Computed values

PET-OMat-S (machine-learned potential) run on rhombohedral Ta₇Mo (space group R3̄m) finished: energy of formation = -0.04 eV per atom
r2SCAN+SOC run on orthorhombic Ti₂Ga (space group Cmcm) (remark: doubtful: it includes the strain energy of another functional's geometry) finished: energy of formation = -0.40 eV per atom [lab value: Ti2Ga (P63/mmc): formation enthalpy = -117 kJ/mol (powder, 298 K, direct synthesis calorimetry)]
BEEF-vdW run on hexagonal Ni₃Pt (space group P6₃/mmc) finished: energy of formation = -0.04 eV per atom
vdW-DF2 run on Ir2Ni5Ga (space group Fmmm) (remark: doubtful: it includes the strain energy of another functional's geometry) finished: energy of formation = 0.07 eV per atom
HSE06 hybrid DFT run on tetragonal BaZrIr (space group P4/nmm) (remark: doubtful: it includes the strain energy of another functional's geometry) finished: energy of formation = -0.53 eV per atom
r2SCAN+SOC run on hexagonal Zr₆PdTe₂ (space group P6̄2m) (remark: doubtful: it includes the strain energy of another functional's geometry) finished: energy of formation = -0.69 eV per atom
rev-vdW-DF2 run on orthorhombic ordered Ta₃Te₀.₅S₁.₅ (space group Amm2) finished: energy of formation = -0.60 eV per atom
BEEF-vdW run on hexagonal RuZn₂Si (space group P6₃/mmc) (remark: doubtful: it includes the strain energy of another functional's geometry) finished: energy of formation = -0.20 eV per atom
r2SCAN meta-GGA run on monoclinic Ce₂Ni₂Al₃Si₅ (space group Cm) finished: energy of formation = -0.49 eV per atom
r2SCAN+SOC run on tetragonal PtPd₃Au₂ (space group P4/mmm) finished: energy of formation = -0.07 eV per atom
r2SCAN+rVV10 run on V2Fe (space group P-3m1) finished: energy of formation = -0.04 eV per atom
PET-OMat-S (machine-learned potential) run on Cu4NiAgAl6 (space group I4/mmm) finished: energy of formation = -0.20 eV per atom
mBEEF run on tetragonal Hf₃Al₂ (space group P4₂/mnm) (remark: doubtful: it includes the strain energy of another functional's geometry) finished: energy of formation = -0.33 eV per atom
DFT (PBEsol) run on BaHfF6 (space group Cmme) (remark: doubtful: two programs disagree under PBEsol) finished: energy of formation = -3.86 eV per atom
rVV10 run on monoclinic NiTa₂Se₆ (space group C2/m) finished: energy of formation = -0.59 eV per atom
r2SCAN meta-GGA run on tetragonal Zr₂MoSi₂ (space group P4/mbm) finished: energy of formation = -0.85 eV per atom
r2SCAN meta-GGA run on TiCoP (space group Pnma) finished: energy of formation = -1.15 eV per atom
PET-MAD-S 1.6+D3(BJ) (machine-learned potential) run on Ge2TeSSe2 (space group P21) finished: energy of formation = -0.27 eV per atom
DFT (PBEsol) run on tetragonal AgBiOSe (space group P4/nmm) finished: energy of formation = -0.67 eV per atom
r2SCAN meta-GGA run on tetragonal MnRh₅Cu₂ (space group I4/mmm) (remark: doubtful) finished: energy of formation = -0.06 eV per atom
DFT (PBEsol) run on Ba2ZnBi2 (space group Ibam) finished: energy of formation = -0.78 eV per atom
MACE-MPA-0 (machine-learned potential) run on orthorhombic NaOsO₃ (space group Pnma) finished: energy of formation = -1.39 eV per atom
DFT (PBEsol) run on monoclinic ordered Zn₀.₅Cd₀.₅Se₂ (space group P2₁/c) finished: energy of formation = -0.32 eV per atom
HSE06 hybrid DFT run on hexagonal InAl₂C (space group P6₃/mmc) (remark: doubtful: it includes the strain energy of another functional's geometry) finished: energy of formation = -0.03 eV per atom
HSE06 hybrid DFT run on orthorhombic CrPt₅ (space group Cmmm) (remark: doubtful: it includes the strain energy of another functional's geometry) finished: energy of formation = -0.28 eV per atom
HSE06+D3(BJ) run on monoclinic TiSTe (space group P2/m) (remark: doubtful: it includes the strain energy of another functional's geometry) finished: energy of formation = -1.18 eV per atom
DFT-LDA run on BaSrTaNbO6 (space group F-43m) finished: energy of formation = -3.27 eV per atom
DFT (PBEsol) run on orthorhombic ordered Sc₃Te₀.₅Se₀.₅ (space group Amm2) finished: energy of formation = -0.76 eV per atom
MACE-MPA-0 (machine-learned potential) run on orthorhombic CrIr₅ (space group Amm2) finished: energy of formation = -0.09 eV per atom
HSE06 hybrid DFT run on Cr3Si-type Mo₃Si finished: energy of formation = -0.34 eV per atom [lab value: formation enthalpy = -113 kJ/mol]
DFT (PBEsol) run on orthorhombic SrCaHgP₂ (space group Cmc2₁) finished: energy of formation = -0.92 eV per atom
HSE06 hybrid DFT run on monoclinic La₄SiAs₂Se (space group P2/m) finished: energy of formation = -1.68 eV per atom